Simulation summary

According to r2SCAN+D4, AsIO$_4$ in P4/n has a computed least direct gap of 2.56 eV.

According to DFT (r2SCAN), rubidium tetrafluoroborate in Imm2 has a computed least direct gap of 8.45 eV.

At the DD-r2SCANH with spin-orbit coupling level, CaLaO(BO$_3$) in P$\bar{6}$2m shows a computed band gap of 6.19 eV.

At the hybrid DFT (HSE06) level, Pb2Ta2O7 in Cmc21 shows a computed band gap of 4.12 eV.

According to r2SCAN+rVV10, silver dimolybdate in P2$_1$/c has a computed least direct gap of 1.61 eV. In experiments on Ag2Mo2O7 (P-1), the smallest direct gap is 2.71 eV (diffuse reflectance).

According to r2SCAN+rVV10, niobium oxide dibromide in Cm has a volume of 22.6 Å³/atom.

According to at 0 K, r2SCAN, Sr$_3$Nb$_6$Si$_4$O$_{26}$ in P31m has a largest clamped Pockels coefficient r of 43.01 pm/V, a clamped n³r in the best direction of 385.3 pm/V and a largest clamped n³r over the permittivity along the field of 14.03 pm/V.

At the hybrid DFT (HSE06) level, KMoO$_3$F in P$\bar{6}$m2 shows a volume of 24.3 Å³/atom.

At the r2SCAN with independent particles and HSE06's gap, at long wavelengths level, PdIBr in P21/c (gap: HSE06, wavelength: 589, thickness: 500) shows a long-wave refractive index by independent particles of 3.41 and a long-wave birefringence by independent particles of 0.769.

At the hybrid DFT (HSE06) level, KCuSe in P63/mmc shows a computed least direct gap of 1.35 eV.

At the DFT (r2SCAN) level, SrAs in P6$_3$/mmc (gap: own, wavelength: 589, thickness: 500) shows a birefringence at 589 nm of 0.464.

According to r2SCAN+rVV10, PdPtSn$_2$Se$_2$ in P2$_1$ (remark: without LO-TO splitting) has a highest zone-center phonon frequency of 217 cm-1.

At the DFT (r2SCAN) level, 6R-calcium digermanide shows a plasmonic quality −ε1/ε2 at 300 nm of 0.23, a reflectance at 300 nm of 54 %, a transmittance of daylight through a film 10 nm thick of 21 % and a contrast of the reflectance between polarisations at 300 nm of 22 points.

According to r2SCAN+rVV10, averaged at 300 K, strontium hafnium sulfide in Pnma has a mean hole mass of 0.59 mₑ.

At the r2SCAN+rVV10 level, Sc$_2$NbAlC in P4/mmm shows a formation energy of -0.54 eV/atom.

At the DFT (r2SCAN) level, GeS2 in I-42d shows a computed least direct gap of 3.13 eV.